formula	symmetry	case	theory	remark	result	observed
monoclinic intermetallic Ta4Co6RuCu	Cm	-	PBEsol	-	formation enthalpy -0.18 eV atom⁻¹	-
monoclinic YInGa4Al2N8	Pm	-	LDA	-	harmonic average of the effective mass of holes over crystal directions 0.868 m₀	-
cubic nickel monogermanide	Pm-3m	-	MACE-MPA-0 (machine-learned potential)	-	formation enthalpy -0.05 eV atom⁻¹	-
Sb	Im-3m	-	PBEsol	-	density 7.832 g/cm^3; mean nearest-neighbor separation 3.225 Å; lattice constant a 3.724 Å; shortest interatomic distance involving Sb 3.225 Å	Sb (hexagonal, R-3m): density = 6.69 g/cm³ (293 K)
rhombohedral Mg2AsCl	R3m	-	PBEsol	-	cell volume per atom 25.9 A^3/atom	-
face-centered cubic gold	-	(001) biaxial strain, ε = -2.25%	PBE+D3(BJ)	doubtful	strain energy per atom 4.458 meV atom⁻¹	-
TiWO5	Amm2	+1.6% uniaxial strain along [010], other dimensions held	BLYP	-	electronic density of states near the Fermi level (within about 0.2 eV) 0.084 states/eV per atom; strain energy per atom 3.764 meV atom⁻¹; uniaxial stress (+ tensile, − compressive) 5.490 GPa	-
WC-type molybdenum mononitride	P-6m2	[1-100] axis strained uniaxially by +1%	PBEsol	-	cell volume per atom 10.0 A^3/atom	unstrained MoN (P63mc): volume = 10.01 Å³/atom (diffraction)
bcc elemental iron	Im-3m	[001] axis strained uniaxially by -1.2%	PBEsol	-	electronic density of states near the Fermi level (within about 0.2 eV) 0.951 states/eV per atom; Fermi-surface average of vF 4.176 10⁵ m/s; near-EF spin polarization 44.20 %; maximum atom-resolved spin moment 2.081 μB; strain energy per atom 1.293 meV atom⁻¹; uniaxial stress (+ tensile, − compressive) -2.911 GPa	unstrained Fe (Im-3m): ordered moment = 2.2 μB (for Fe, polarized neutron diffraction)
rhombohedral manganese monosulfide	R-3m	(0001) biaxial strain, ε = -1.6%	SevenNet-0 (machine-learned potential)	-	cell volume per atom 16.5 A^3/atom	unstrained MnS (F-43m): volume = 21.95 Å³/atom (diffraction)
monoclinic indium aluminum oxide InAlO3	C2/m	[001] axis strained uniaxially by +1.5%	PBEsol	-	strain energy per atom 1.634 meV atom⁻¹; uniaxial stress (+ tensile, − compressive) 3.143 GPa	-
orthorhombic TiNbRu4NiAl3	Amm2	-	PBE	doubtful: it includes the strain energy of another functional's geometry	formation enthalpy -0.58 eV atom⁻¹	-
trigonal intermetallic AuCuSn2	P-3m1	-	PET-OMAD-S (machine-learned potential)	-	minimum optical phonon frequency ω_min at the Γ point (imaginary modes negative) 81.33 cm-1	-
rhombohedral potassium lanthanum oxide KLaO2	R-3m	(10-10)-plane biaxial strain: +3.6%, cell clamped out of plane	PET-OMat-S+D3(BJ) (machine-learned potential)	without LO-TO splitting	ω_max(Γ) 393 cm-1	-
orthorhombic intermetallic Mn2CuAl	Pmmm	+1.5% shear deformation between [010] and [100]	PBE+rVV10L	-	electronic density of states near the Fermi level (within about 0.2 eV) 0.793 states/eV per atom; Fermi-surface average of vF 3.183 10⁵ m/s; near-EF spin polarization -35.33 %; maximum atom-resolved spin moment 2.640 μB	-
MoCoSi4	P4/mmm	-	PBE	-	density 5.193 g/cm^3; mean nearest-neighbor separation 2.362 Å; lattice constant a 3.546 Å; c-axis lattice parameter 6.795 Å; average distance from the Mo site to its 8 nearest neighbors 2.607 Å	-
tetragonal ordered Si0.5Ge0.5	I-4m2	-	WC	-	cell volume per atom 17.1 A^3/atom	-
hexagonal intermetallic NiAg	P-6m2	-	TPSS	doubtful	electronic density of states near the Fermi level (within about 0.2 eV) 0.941 states/eV per atom; near-EF spin polarization -50.55 %	-
orthorhombic cadmium selenate	Cmcm	-	PBE	-	calculated bandgap 1.79 eV	-
SbNbC2	-	sheet, -1.2% uniaxial strain in its plane, at right angles to a shortest lattice vector	PBE	doubtful	VBM depth below vacuum 5.89 eV	-
Zn5SSe2Te2	R3m	+2.4% uniaxial strain along [11-20], other dimensions held	PBE	-	calculated smallest direct gap 0.319 eV	-
tetragonal Mg2HgSeTe2	I-4m2	-	MACE-MPA-0 (machine-learned potential)	-	formation enthalpy -0.74 eV atom⁻¹	-
cubic NaBaZrBiO6	F-43m	(001)-plane biaxial strain: +1%, cell clamped out of plane	PBEsol	-	strain energy per atom 2.820 meV atom⁻¹; avg. in-plane stress (+ = tension) 3.448 GPa	-
monoclinic Ge4SSe2Te	Pm	(001) biaxial strain, ε = +1%	LDA	-	harmonic average of the effective mass of holes over crystal directions 0.603 m₀	-